Calculated properties

Compound, Space group, observed, Method, Result
T′-phase Nd2CuO4, -, a = 3.94 Å, r2SCAN0, lattice constant a 3.938 Å; lattice constant c 12.184 Å
GaMo4S8, F-43m, a = 9.74 Å (diffraction), MS2, lattice constant a 9.769 Å
filled skutterudite CeOs4P12, -, a = 8.063 Å (X-ray diffraction), vdW-DF2, lattice constant a 8.355 Å
tetragonal Ru2Ge3, #116, "a = 5.709 Å (tetragonal Ru2Si3 type, x-ray diffraction)", GGA-PBEsol, lattice constant a 5.712 Å; lattice constant c 9.230 Å
monoclinic NbS2Cl2, #12, "a = 6.278, b = 11.091, c = 6.693 Å (crystal structure determination, on the paper's own axes)", BEEF-vdW, lattice constant a 6.413 Å; lattice constant b 11.219 Å; lattice constant c 7.144 Å; cell angle β 111.76 degrees
ZrGeTe4, Cmc21, "a = 3.979, b = 15.93, c = 10.996 Å (150 K, diffraction, on the paper's own axes)", revPBE+D3, lattice constant a 3.934 Å; lattice constant b 15.347 Å; lattice constant c 10.846 Å
cubic Au2HfAl, #225, "a = 6.55 Å (Cu2AlMn type, from two-phase alloy of this nominal composition, X-ray powder diffraction)", BLYP, lattice constant a 6.729 Å
monoclinic Bi7O5F11, #5, "a = 13.524, b = 5.529, c = 9.189 Å (293 K, powder X-ray diffraction, on the paper's own axes)", HSEsol, lattice constant a 13.429 Å; lattice constant b 5.511 Å; lattice constant c 9.089 Å; cell angle β 95.75 degrees
triclinic Na2Be4(B2O5)(BO3)2, #1, -, r2SCAN+D3, lattice constant a 8.817 Å; lattice constant b 12.634 Å; lattice constant c 15.184 Å; cell angle α 90.00 degrees; cell angle β 89.99 degrees; cell angle γ 69.48 degrees
CaCu5-type LaNi5, #191, "a = 5.015, c = 3.97 Å", r²SCAN, lattice constant a 4.955 Å; lattice constant c 3.940 Å
rhombohedral Na3Li(SO4)2·6H2O, #161, "a = 8.44, c = 30.19 Å", r2SCANh, lattice constant a 8.360 Å; lattice constant c 29.971 Å
hexagonal Bi3(TeO6)(BO3), #173, "a = 8.751, c = 5.898 Å (293 K, diffraction)", r2SCANh, lattice constant a 8.765 Å; lattice constant c 5.884 Å
monoclinic TaPt3, #11, -, GGA-PBE, lattice constant a 4.929 Å; cell angle β 100.63 degrees
monoclinic CsBiGeS4, #14, -, BEEF-vdW, lattice constant a 6.776 Å; lattice constant b 7.149 Å; lattice constant c 19.544 Å; cell angle β 111.10 degrees
L21 Ru2TiSn, -, -, GGA-PBE, lattice constant a 6.294 Å
orthorhombic YF3, Pnma, "a = 6.367, b = 6.858, c = 4.393 Å (orthorhombic beta-YF3 type, 293 K, Pnma setting, X-ray diffraction, on the paper's own axes)", r2SCAN0, lattice constant a 6.360 Å; lattice constant b 6.827 Å; lattice constant c 4.349 Å